Task: estimate the PBEsol result for antifluorite Na₂Te (at 4.5 GPa).
Answer: unit cell dimension a 6.870 Å, density 3.555 g/cm^3, avg. NN distance r_NN 2.975 Å, shortest Na–neighbor distance in the first coordination shell 2.975 Å, first-shell Na bond distance (max.) 2.975 Å and volume change -14.46 %
In the lab, Na2Te (Fm-3m) at ambient pressure shows a density of 2.9 g/cm³. In the lab, Na2Te (antifluorite, Fm-3m) at ambient pressure shows a = 7.329 Å.

Task: estimate the PBEsol on HSE06 bands with spin–orbit coupling result for Al2PSb (space group P-4m2) (remark: doubtful).
Answer: c-axis hole mobility at room temperature 432.4 cm²/(V s)

Q: What does PBEsol give for ordered K₀.₂₅Na₀.₇₅F (space group Pm3̄m, #221)?
A: The highest Γ-point phonon frequency of the simulation cell is 359.8 cm⁻¹ and the energy relative to the composition-weighted average of NaF and KF in their Fm3̄m forms is 68.22 meV atom⁻¹.

Q: What does PBEsol give for B2 RuAl (space group Pm-3m)?
A: The intrinsic resistivity at 300 K is 6.7 μΩ-cm.
As measured, RuAl (Pm-3m) has a resistivity of 14.3 μΩ cm (polycrystal, 300 K, van der Pauw).

Q: What does PBEsol give for InLi (space group Pm3̄m, #221) (on the lattice of LiAg)?
A: The intrinsic resistivity at 300 K is 4.8 μΩ-cm.

Q: What does PBE give for Nb₂MoN₃ (space group P6̄m2, #187)?
A: The DOS near E_F (about ±0.2 eV) is 0.391 states/eV per atom.

Task: estimate the HSE06@PBE result for layered RhLiO₂ (space group R3̄m, #166).
Answer: calculated direct band gap 3.297 eV

Task: estimate the r2SCAN result for Al₆Cu (space group R3̄, #148).
Answer: DOS near E_F (about ±0.2 eV) 0.363 states/eV per atom

Task: estimate the BLYP result for RuTaCN (space group P3m1, #156) (remark: doubtful: this method may have relaxed the cell to another structure than the given one).
Answer: calculated energy gap 0.00 eV

Task: estimate the HSE06@PBE result for MgHgS2 (space group P-4m2) (-1% biaxial strain in the (001) plane).
Answer: calculated energy gap 2.13 eV

Q: What does PBEsol give for Al₃CuPtRh (space group P4mm, #99) (remark: without LO-TO splitting)?
A: The highest optical phonon frequency at Γ is 352 cm⁻¹.

Q: What does PBEsol give for Ga₃Ta (space group I4/mmm, #139)?
A: The DOS near E_F (about ±0.2 eV) is 0.194 states/eV per atom, the G_VRH is 87.07 GPa, the polycrystalline Young's modulus (Hill) is 216.7 GPa, the elastic stiffness constant C11 is 247.6 GPa, the elastic stiffness constant C12 is 113.9 GPa and the elastic stiffness constant C13 is 71.72 GPa.